Computed values

HSE run on TaInBa4O8 [Cmmm, #65] finished: theoretical minimum direct band gap = 5.02 eV, mass per unit volume = 7.00 g/cm^3, E_compound − E_competing phases = -35 meV per atom
HSE run on chalcopyrite cadmium tin arsenide [I-42d, #122] finished: theoretical minimum direct band gap = 0.21 eV; vs expt.: band gap = 0.26 eV
HSE run on strontium nitride chloride [R-3m, #166] finished: theoretical minimum direct band gap = 2.88 eV
HSE06+D3 run on chalcopyrite lithium indium selenide finished: theoretical minimum direct band gap = 2.72 eV, theoretical energy gap including spin-orbit interaction = 2.59 eV, mass per unit volume = 4.70 g/cm^3, E_compound − E_competing phases = -46 meV per atom; vs expt.: LiInSe2 (Pna21): band gap = 2.83 eV (298 K), band gap = 2.83 eV (300 K, UV-vis-NIR transmission); LiInSe2 (orthorhombic, Pna21): density = 4.47 g/cm³